Simulation summary

Crystal & Space group & System & Functional & Atomic volume [A^3/atom] & observed \\
\hline
ordered Zr$_{0.8}$Hf$_{0.2}$O$_2$ & Immm & 3 GPa & PET-OMAD-S (machine-learned potential) & 10.6 & - \\
Pb4S2SeTe & Cmmm & +2% uniaxial strain along [010] & PET-OMat-S (machine-learned potential) & 30.5 & - \\
Mg2 O3 Zn1 & P$\bar{3}$m1 & +2% (0001) biaxial strain & PBE+D3(BJ) & 9.9 & - \\
Al8 Co1 Cu3 & C2 & - & PBE & 14.6 & - \\
S4 Sb3 & P6$_3$/m & - & PBE & 25.7 & - \\
Ge1 S1 Se1 & C2 & - & PBEsol & 20.6 & - \\
Na1 O8 V4 & C2/m & - & PBE+U & 13.7 & - \\
Co1 Ti1 & Pm$\bar{3}$m & - & PBEsol & 12.6 & - \\
B2 InTe & - & - & PBE & 29.3 & InTe (Fm-3m): volume = 29.22 Å³/atom (diffraction) \\
α-AgSbS$_2$ & C2/c & [001] axis strained uniaxially by -1.5% & MACE-MPA-0 (machine-learned potential) & 24.7 & unstrained AgSbS2 (C2/c): volume = 23.17 Å³/atom (diffraction) \\
ordered InGa$_{0.5}$Al$_{0.5}$O$_3$ & P$\bar{6}$m2 & - & SevenNet-0+D3(BJ) (machine-learned potential) & 11.4 & - \\
NiMn3Te4 & C2/m & - & MACE-MPA-0 (machine-learned potential) & 22.0 & - \\